Simulation summary

* BInN<sub>2</sub> [P3m1, trigonal]: PW91 calculated smallest direct gap 0.840 eV
* MoS<sub>8</sub>SnW<sub>2</sub> [P-6m2, hexagonal]: GFN1-xTB (tight binding) (remark: doubtful: it relaxed to a cell whose proportions differ from the given one's by over 8%) calculated smallest direct gap 1.006 eV
* CdGaInO<sub>4</sub> [R3m, rhombohedral]: HSEsol calculated smallest direct gap 1.979 eV
* O<sub>3</sub>PbZr [P4mm, tetragonal]: PBE calculated smallest direct gap 2.668 eV
* ordered In<sub>0.5</sub>Al<sub>0.5</sub>P [P3m1, trigonal], cell parameters taken from InGaP<sub>2</sub>: PBE calculated smallest direct gap 1.160 eV [measured: In0.5Al0.5P (alloy, F-43m): smallest direct gap = 2.69 eV (film, 5 K)]
* Mo2S3Te, sheet: PBE calculated smallest direct gap 1.493 eV
* ordered Ge<sub>0.5</sub>Sn<sub>0.5</sub>O [P4mm, tetragonal]: HSE06@PBE calculated smallest direct gap 2.611 eV
* CdZn2S2Te [Imm2], on the lattice of MgZn2S2Te: r²SCAN+D3(BJ) calculated smallest direct gap 1.182 eV
* ordered CdS<sub>0.5</sub>Se<sub>0.5</sub> [R3m, rhombohedral], +1% (0001) biaxial strain: PBEsol calculated smallest direct gap 0.607 eV
* ordered In<sub>0.5</sub>Al<sub>0.5</sub>P<sub>0.5</sub>As<sub>0.5</sub> [Pmm2, orthorhombic], +3% (001) biaxial strain: PBE0@PBE calculated smallest direct gap 2.139 eV
* InS, freestanding sheet, uniaxially strained in-plane by -1.5%, normal to a shortest lattice vector: HSE06@PBE calculated smallest direct gap 3.004 eV
* bismoclite (BiClO): AM05 calculated smallest direct gap 2.927 eV [measured: smallest direct gap = 3.5 eV (298 K, optical absorption)]
* Bi<sub>2</sub>ClLaO<sub>4</sub> [P4/mmm, tetragonal], applied [110]–[001] shear of +2.25%: LDA calculated smallest direct gap 1.494 eV [measured: unstrained Bi2ClLaO4 (P21/c): band gap = 2.79 eV (powder, optical absorption edge)]
* ordered Mg<sub>0.125</sub>Hg<sub>0.25</sub>Zn<sub>0.625</sub>Te [P3m1, trigonal]: HSE06@PBE calculated smallest direct gap 1.032 eV
* ordered SnS<sub>1.75</sub>Se<sub>0.25</sub> [R3m, rhombohedral]: PBE0@PBE calculated smallest direct gap 2.462 eV
* HfPtSi [F-43m, cubic]: GW (G₀W₀@PBE) calculated smallest direct gap 2.436 eV